Calculated properties

crystal; space group; case; method; remark; result; experimental value
A-type La2O3; -; Se at the O position (6-fold site), sublattice concentration 1/18; B1WC; -; "calculated width of the largest electronic gap close to EF 4.603 eV; calculated HOMO-LUMO gap 4.603 eV"; undoped La2O3 (P-3m1): band gap 5.5 eV (optical edge)
Sr2PAt; R-3m; Si substituting for P, 1 in 7; mBEEF; -; "calculated width of the largest electronic gap close to EF 0.877 eV; calculated HOMO-LUMO gap 0.645 eV"; -
ikunolite (Bi4S3); R-3m; neutral Bi interstitial, 28-atom cell; r2SCAN+D3(BJ)-ATM; -; density of states within about 0.4 eV of the Fermi energy 0.186 states/eV per atom; -
Rb2K2CdP2; R-3m; -; PBEsol; without LO-TO splitting; highest optical phonon frequency at Γ 341 cm^-1; -